First-principles data

With Vashishta (force field), we obtain for SiO$_{2}$ (P2$_{1}$/c, No. 14) (-1.5% biaxial strain in the (100) plane) (remark: doubtful: the cells may differ in a second way, such as a distortion that only some of them made, so their differences needn't come from the stated change) a volume per atom of 13.6 Å^3/atom. Experimentally, unstrained SiO2 (P3121) has a volume of 12.58 Å³/atom (diffraction).

Calculations on AlB2-type BaGa2 (P6/mmm) with r²SCAN yield a volume per atom of 28.9 Å^3/atom.

With TM, we obtain for ZrGaSi$_{2}$ (I4/mmm, No. 139) a volume per atom of 15.8 Å^3/atom.

With r²SCAN, we obtain for Sr$_{2}$Al$_{3}$ (Fdd2, No. 43) a volume per atom of 28.0 Å^3/atom.

Calculations on HfTiSi$_{2}$S$_{8}$ (I-4m2, No. 119) (-0.75% uniaxial strain along [100]) with PET-MAD-S 1.6 (machine-learned potential) yield a volume per atom of 20.2 Å^3/atom.

Calculations on beta-SrCN$_{2}$ with PET-OMat-S (machine-learned potential) yield a volume per atom of 17.7 Å^3/atom. As measured, SrCN2 (R-3m) has a volume of 17.12 Å³/atom (293 K, diffraction).

Calculations on HfSSe (P3m1, No. 156) (-1.6% biaxial strain in the (0001) plane) with HSE06+D3(BJ) yield a volume per atom of 21.6 Å^3/atom.

Calculations on MgCdPd3Si (R3m) (-1.6% uniaxial strain along [1-100]) with vdW-DF3-opt2 yield a volume per atom of 16.2 Å^3/atom.